{"formula": "In5As4Sb", "sg": "I-4m2", "xc": "B3LYP", "calculated smallest direct gap [eV]": 0.200}
{"formula": "TlPbTeI", "sg": "R3m", "xc": "DFT-HSE06", "calculated smallest direct gap [eV]": 1.578}
{"formula": "AlInP2", "sg": "R3m", "case": "ε_biax = +3% in the (11-20) plane, all other strains zero", "experiment": "Al0.5In0.5P (alloy, F-43m): smallest direct gap = 2.61 eV (film, 6e+17 carriers per cm³, p-type cladding layer in laser structure, photoreflectance)", "xc": "evGW0@r2SCAN", "calculated smallest direct gap [eV]": 1.852}
{"formula": "tetradymite (Bi2Te2S)", "case": "uniaxial [11-20] strain of -2%", "experiment": "unstrained Bi2Te2S (R-3m): band gap = 0.22 eV (polycrystal, from the Seebeck coefficient against temperature)", "xc": "rev-vdW-DF2", "calculated smallest direct gap [eV]": 0.389}
{"formula": "Sn3GeSe4", "sg": "Pm", "case": "uniaxial [010] strain of -0.75%", "xc": "DD-RSH-CAM", "calculated smallest direct gap [eV]": 1.389}
{"formula": "TiHf4S6Se4", "sg": "P3m1", "case": "uniaxial [1-100] strain of +1%", "xc": "rVV10", "calculated smallest direct gap [eV]": 0.354}
{"formula": "SiGe", "sg": "P6_3mc", "case": "biaxially strained by +1% in the (10-10) plane", "xc": "DFT-r2SCAN", "calculated smallest direct gap [eV]": 0.937}
{"formula": "orthorhombic BeSiN2", "sg": "Pna21", "case": "at 10 GPa", "xc": "DD-PBE0", "calculated smallest direct gap [eV]": 7.288}
{"formula": "TiCaO3", "sg": "Imma", "case": "with the lattice vectors of CaSnO3", "experiment": "unstrained TiCaO3 (orthorhombic perovskite, Pnma): smallest direct gap = 3.5 eV (Gamma-Gamma, approximate)", "xc": "evGW0@r2SCAN", "calculated smallest direct gap [eV]": 3.915}
{"formula": "ZnO", "experiment": "band gap = 3.44 eV (0 K)", "xc": "DFT-PBEsol", "calculated smallest direct gap [eV]": 0.704}
{"formula": "Al2CuAgTe4", "sg": "I-4", "case": "ε_biax = +3% in the (100) plane, all other strains zero", "xc": "GW (G0W0@HSE06)", "calculated smallest direct gap [eV]": 2.025}
{"formula": "BiLaBa2O6", "sg": "C2/m", "case": "uniaxial [010] strain of -4.5%", "experiment": "unstrained BiLaBa2O6 (monoclinic double perovskite, C2/m): optical gap = 1.77 eV (powder, diffuse reflectance)", "xc": "HSE12", "calculated smallest direct gap [eV]": 4.518, "energy relative to the unstrained cell [meV/atom]": 15.62, "uniaxial stress, positive in tension [GPa]": -6.668}
{"formula": "chalcopyrite AgGaSe2", "sg": "I-42d", "case": "+2.4% uniaxial strain along [110], other dimensions held", "experiment": "unstrained AgGaSe2 (I-42d): band gap = 1.77 eV (optical transmission edge)", "xc": "DFT-HSE06", "calculated smallest direct gap [eV]": 1.341, "energy relative to the unstrained cell [meV/atom]": 3.808, "uniaxial stress, positive in tension [GPa]": 1.980}
{"formula": "GaLiSeS", "sg": "I2_12_12_1", "case": "ε_biax = +1.5% in the (001) plane, all other strains zero", "xc": "HSEsol", "calculated smallest direct gap [eV]": 3.580, "energy relative to the unstrained cell [meV/atom]": 2.688, "mean in-plane stress, positive in tension [GPa]": 1.316}
{"formula": "Ba2InPO6", "sg": "Fm-3m", "case": "+0.75% biaxial strain in the (001) plane", "xc": "DD-r2SCANH", "calculated smallest direct gap [eV]": 3.131}
{"formula": "KSbS2", "sg": "C2/c", "experiment": "band gap = 1.67 eV (polycrystal, 300 K, database entry flagged as not calculated)", "xc": "DFT-HSE06", "calculated smallest direct gap [eV]": 2.330}
{"formula": "NbCsO3", "sg": "P4mm", "xc": "OFR2", "calculated smallest direct gap [eV]": 2.674}
{"formula": "NbCuO3", "sg": "C2/m", "case": "ε_biax = +2.4% in the (001) plane, all other strains zero", "experiment": "unstrained NbCuO3 (C2/m): smallest direct gap = 2.09 eV (powder, diffuse reflectance)", "xc": "DD-r2SCANH", "calculated smallest direct gap [eV]": 2.425}
{"formula": "HgLiRbTe", "sg": "F-43m", "xc": "DFT (LDA)", "calculated smallest direct gap [eV]": 1.359}
{"formula": "In2GaAlSb4", "sg": "I-4", "xc": "DFT-HSE06", "calculated smallest direct gap [eV]": 0.826, "hole mass (harmonic mean over directions) [m_e]": 0.101}
{"formula": "MgGeO3", "sg": "P2_1/m", "experiment": "MgGeO3 (Pbca): optical gap = 5.68 eV (polycrystal, 295 K, diffuse reflectance)", "xc": "HSE06+D3", "calculated smallest direct gap [eV]": 5.401}
{"formula": "AlAgSe2", "sg": "P4_2/m", "experiment": "AlAgSe2 (I-42d): band gap = 2.55 eV", "xc": "DFT-HSE06", "calculated smallest direct gap [eV]": 3.728}
{"formula": "Al3Ga3P4Sb2", "sg": "Pmm2", "xc": "AM05", "calculated smallest direct gap [eV]": 0.795}
{"formula": "AuScS2", "sg": "R-3m", "xc": "r2SCANh", "calculated smallest direct gap [eV]": 2.956}
{"formula": "In2AgAsS2", "sg": "I-4m2", "case": "at 2 GPa", "xc": "PBE0", "calculated smallest direct gap [eV]": 1.518}
{"formula": "Mg5SrAs4", "sg": "P-3m1", "xc": "WC", "calculated smallest direct gap [eV]": 1.121}
{"formula": "ZrPtS3Te", "sg": "P3m1", "case": "+0.5% biaxial strain in the (0001) plane", "xc": "HSEsol+SOC", "calculated smallest direct gap [eV]": 1.017}
{"formula": "HgZn3Te4", "sg": "R3m", "xc": "DFT-HSE06", "calculated smallest direct gap [eV]": 1.209}
{"formula": "Al2In3P3As2", "sg": "R3m", "case": "at 1.5 GPa", "xc": "rSCAN", "calculated smallest direct gap [eV]": 1.221}
{"formula": "ZrHfLa2N2O4", "sg": "C2", "xc": "DD-RSH-CAM+SOC", "calculated smallest direct gap [eV]": 4.298}
{"formula": "Al4ZnSb4S", "sg": "R3m", "case": "[0001]–[1-100] shear strain: +1.12%", "xc": "DFT-PBEsol", "calculated smallest direct gap [eV]": 0.300}
{"formula": "TlPdTiLi", "sg": "F-43m", "xc": "PBE0", "calculated smallest direct gap [eV]": 1.913}